Task: estimate the HSE result for Tl2HgSiSe4 (I-42m) (pressurized to 1 GPa).
Answer: cell volume per atom 27.1 Å³ per atom

Q: What does HSEsol give for ordered GaP0.5Sb0.5 (Cm)?
A: The cell volume per atom is 23.7 Å³ per atom.

Q: What does vdW-DF-C09 give for RuAl2 (Fm-3m)?
A: The cell volume per atom is 16.9 Å³ per atom.

Q: What does BEEF-vdW give for Au4MnCu (P2/m)?
A: The cell volume per atom is 17.1 Å³ per atom.

Q: What does r²SCAN give for Sc2Se3 (scandium sesquiselenide) (Immm)?
A: The cell volume per atom is 24.6 Å³ per atom.

Task: estimate the r2SCAN+SOC result for Mg6Ga3Si2Ge (C2) (under biaxial strain of -0.8% in the (001) plane).
Answer: cell volume per atom 19.1 Å³ per atom

Q: What does PET-OMat-S (machine-learned potential) give for Ga3VO7 (R3m) (+2% biaxial strain in the (11-20) plane)?
A: The cell volume per atom is 12.7 Å³ per atom.

Q: What does PET-OMat-S (machine-learned potential) give for SrIrCoSi2 (I-4m2)?
A: The cell volume per atom is 17.4 Å³ per atom.

Q: What does AM05 give for SrCaPt3Zn (R3m)?
A: The cell volume per atom is 18.7 Å³ per atom.

Task: estimate the r²SCAN result for Mg6SeO5 (P31m).
Answer: cell volume per atom 13.5 Å³ per atom

Q: What does GGA-PBEsol give for FrCsTiCl6 (F-43m) (remark: doubtful: two programs disagree under PBEsol)?
A: The cell volume per atom is 30.0 Å³ per atom.

Q: What does r2SCAN+rVV10 give for Y2RhSi2 (P4/mbm)?
A: The cell volume per atom is 19.0 Å³ per atom.

Task: estimate the GGA-PBEsol result for rhombohedral lanthanum gallium oxide (R-3c).
Answer: cell volume per atom 11.7 Å³ per atom
As measured, it has a volume of 11.91 Å³/atom (diffraction).

Q: What does r²SCAN give for AgPt2Zn (I-4m2)?
A: The cell volume per atom is 15.3 Å³ per atom.

Task: estimate the TM result for TaNb3TiN5 (P3m1).
Answer: cell volume per atom 10.6 Å³ per atom

Task: estimate the GGA-PBEsol result for Lu2BiPO8 (C2).
Answer: cell volume per atom 11.7 Å³ per atom

Task: estimate the r²SCAN result for Zr3SiSe (Cmcm).
Answer: cell volume per atom 20.8 Å³ per atom

Q: What does rSCAN give for AgCuZnSiTe4 (I-4)?
A: The cell volume per atom is 28.2 Å³ per atom.

Q: What does rigid-ion Morse (force field) give for scheelite-type zirconium(IV) silicate (pressurized to 5 GPa)?
A: The cell volume per atom is 9.8 Å³ per atom.
Experimentally, ZrSiO4 (I41/a) at ambient pressure has a volume of 10.09 Å³/atom (diffraction).

Q: What does rSCAN give for Rh3Sn (P63/mmc)?
A: The cell volume per atom is 15.1 Å³ per atom.

Q: What does GGA-PBEsol give for Mg3In2Se6 (R3)?
A: The cell volume per atom is 27.6 Å³ per atom.

Q: What does GGA-PBEsol give for C15 LaRu2 (Fd-3m)?
A: The cell volume per atom is 18.3 Å³ per atom.
In experiments on LaRu2 (Fd-3m), the volume is 19.49 Å³/atom (diffraction).

Q: What does PET-MAD-S 1.6+D3(BJ) (machine-learned potential) give for Be2Zn3CdS4Te2 (P1)?
A: The cell volume per atom is 20.8 Å³ per atom.

Task: estimate the LDA result for Ir2SnPb3 (Pn-3m).
Answer: cell volume per atom 22.6 Å³ per atom

Q: What does GGA-PBEsol give for InGa4BAs6 (P3m1)?
A: The cell volume per atom is 22.0 Å³ per atom.

Task: estimate the HSE03 result for In4BSb5 (Imm2) (under biaxial strain of -0.5% in the (001) plane).
Answer: cell volume per atom 31.0 Å³ per atom

Task: estimate the r²SCAN result for HfTiVN3 (P3m1) (under biaxial strain of +1.6% in the (0001) plane).
Answer: cell volume per atom 10.1 Å³ per atom

Task: estimate the MS0 result for K2Na2HfTe4 (C222).
Answer: cell volume per atom 41.9 Å³ per atom

Task: estimate the r²SCAN result for CsK2I3 (P-3m1).
Answer: cell volume per atom 49.1 Å³ per atom

Q: What does r2SCAN+D3(BJ) give for CTe2 (carbon ditelluride) (R-3c)?
A: The cell volume per atom is 34.6 Å³ per atom.

Q: What does GGA-PBEsol give for RbLiTeI6 (P312)?
A: The cell volume per atom is 44.1 Å³ per atom.

Q: What does HSE give for MoNi2Ga (P4/mmm)?
A: The cell volume per atom is 12.3 Å³ per atom.